Hf2 O9 Pb3 Ti1 (P4/mmm, no. 123), at a pressure of 8 GPa
functional: r2SCANh
calculated band-gap energy: 2.78 eV

Cu2ZnSnO4 (P4mm)
functional: r2SCAN+D3(BJ)
cell volume per atom: 13.6 Å³/atom

WO2F2 (Pmc21), +2% biaxial strain in the (100) plane, other dimensions held
functional: LDA
directionally averaged hole effective mass (harmonic mean): 1.716 m₀
E(ε) − E(0): 9.780 meV atom⁻¹
direction-averaged in-plane stress σip (positive for tension): 3.870 GPa

Mo4 S7 Se1 (Cm, no. 8), under biaxial strain of -1.6% in the (100) plane
functional: LDA
calculated Eg^dir: 1.364 eV

cubic dititanium carbide, under biaxial strain of +1.6% in the (110) plane
functional: LDA
density of states within about 0.4 eV of the Fermi energy: 0.537 states/eV per atom

Ge4 Ni2 Pt1 Ru1 (Pm, no. 6), (010)-plane biaxial strain: +1.5%, cell clamped out of plane
functional: LDA
remark: doubtful
E(ε) − E(0): 7.546 meV atom⁻¹

wurtzite indium(III) phosphide, under biaxial strain of -2% in the (11-20) plane
functional: GGA-PBEsol
electron band mass: 0.06 m₀
experimental value: InP (P63mc): electron mass 0.078 m_e (nanostructure, along c, magneto-photoluminescence up to 29 T)

Cl5 Cs2 I1 Sn1 (I4mm, no. 107), under biaxial strain of -1.5% in the (100) plane
functional: GGA-PBE
cell volume per atom: 36.5 Å³/atom

bcc Fe (Im-3m), started as bcc
functional: GGA-PBE
cell volume per atom: 11.3 Å³/atom
experimental value: volume 11.70 Å³/atom (8 K, diffraction)

W2MoSi6 (C222)
functional: HSE06
calculated Eg^dir: 1.022 eV

Ge1 Mg1 S1 Se1 (R3m, no. 160)
functional: GGA-PBEsol
remark: doubtful
electron band mass: 0.28 m₀

Al1 In5 Li6 (P3m1, no. 156)
functional: GGA-PBEsol
density of states within about 0.4 eV of the Fermi energy: 0.190 states/eV per atom

Bi3 S1 Te2 (P-3m1, no. 164), under biaxial strain of -0.8% in the (0001) plane
functional: PBE+D3(BJ)
lowest Γ-point phonon frequency excluding acoustic modes (imaginary reported as negative): 18.81 cm^-1

Cu1 Ga1 O8 W2 (P2, no. 3)
functional: GGA-PBEsol
calculated Eg^dir: 0.594 eV

Al1 Ga4 P5 (I-4, no. 82)
functional: PET-OMat-S (machine-learned potential)
remark: without LO-TO splitting
highest optical phonon frequency at Γ: 420 cm^-1

YAlO3 (Cc)
functional: BLYP
electron band mass: 0.51 m₀

diplatinum silicide (Pt2Si) (P63/mmc, no. 194), at a pressure of 20 GPa
functional: LDA
density of states within about 0.2 eV of the Fermi energy: 0.435 states/eV per atom

N4 Nb2 Ti1 Zr1 (R3m, no. 160)
functional: r²SCAN
lattice constant a: 3.125 Å
c: 30.54 Å
theoretical density: 7.347 g cm⁻³
mean NN distance: 2.189 Å
shortest Zr nearest-neighbour distance: 2.243 Å
longest Zr–X distance (X = first-shell neighbor): 2.263 Å

bismuth trioxide (Bi2O3) (Fdd2, no. 43)
functional: PET-OMAD-S (machine-learned potential)
G_VRH: 19.07 GPa
Hill-averaged Young's modulus: 50.45 GPa
experimental value: Bi2O3 (β (tetragonal)): Young's modulus 90 GPa (490 nm film on fused quartz, (021) oriented, nanoindentation)

Al1 Ga2 In1 Sb4 (R3m, no. 160), ε_[0001] = -1.5%, uniaxial
functional: SevenNet-0 (machine-learned potential)
cell volume per atom: 31.5 Å³/atom

Ag1 Bi1 P2 Se6, ultrathin sheet, in-plane εxx = εyy = -3%
functional: GGA-PBE
remark: doubtful
ionisation energy: 5.58 eV

P1 Pb1 S3, ultrathin sheet
functional: GGA-PBEsol
ionisation energy: 6.02 eV

Mo1 Se2 Te2 W1, ultrathin sheet
functional: PET-OMat-S (machine-learned potential)
formation enthalpy: -0.39 eV/atom

Hf2 La1 Na1 O6 (I-42m, no. 121), under biaxial strain of -2% in the (110) plane
functional: GGA-PBE
remark: doubtful
electron band mass: 1.14 m₀

CsRbLu2Se4 (P1)
functional: HSE06@PBE
calculated band-gap energy: 2.83 eV

LiAu3 (I4/mmm), +2.25% biaxial strain in the (001) plane
functional: WC
density of states within about 0.2 eV of the Fermi energy: 0.260 states/eV per atom
⟨vF⟩: 10.52 10⁵ m/s
E(ε) − E(0): 5.676 meV atom⁻¹
direction-averaged in-plane stress σip (positive for tension): 2.401 GPa

O6 Pb2 Sn1 Ti1 (Amm2, no. 38)
functional: GGA-PBE
remark: doubtful
electron band mass: 1.00 m₀

Co2 Hf1 (Fd-3m, no. 227)
functional: GGA-PBEsol
remark: doubtful
K0: 192 GPa
experimental value: bulk modulus 167 GPa

Ge1 Si5 Sn2 (Pm, no. 6), under biaxial strain of +1.5% in the (100) plane
functional: LDA
E(ε) − E(0): 5.047 meV atom⁻¹
direction-averaged in-plane stress σip (positive for tension): 2.265 GPa

B4 Dy1 Ni4 (P42/nmc, no. 137)
functional: GGA-PBE
formation enthalpy: -0.44 eV/atom

CuIn2GeO6 (P-6m2)
functional: MACE-MPA-0 (machine-learned potential)
remark: without LO-TO splitting
highest optical phonon frequency at Γ: 689 cm^-1

Bi1 Ge2 Sb1 Te5 (R3m, no. 160), at a pressure of 1.5 GPa
functional: HSE06
remark: doubtful: the step to a band edge, which was taken from another method's bands, may not hold here
calculated band-gap energy: 0.27 eV